{"compound": "rubidium potassium sulfide (RbKS2)", "space_group": "P-62m, hexagonal", "method": "HSE06 hybrid DFT", "computed smallest direct gap [eV]": 2.93, "computed energy gap including spin-orbit interaction [eV]": 2.56}
{"compound": "tantalum gallium carbide (TaGaC)", "space_group": "Cmce, orthorhombic", "method": "r2SCAN meta-GGA", "volume [Å^3/atom]": 14.0}
{"compound": "Mg3(BO3)2 (magnesium orthoborate)", "space_group": "Pnnm, orthorhombic", "measured": "volume 9.29 Å³/atom (diffraction)", "method": "r2SCAN meta-GGA", "volume [Å^3/atom]": 9.3}
{"compound": "Sc2S3 (scandium sesquisulfide)", "space_group": "Fddd, orthorhombic", "measured": "band gap 2.78 eV", "method": "HSE06 hybrid DFT", "computed E_gap [eV]": 1.99}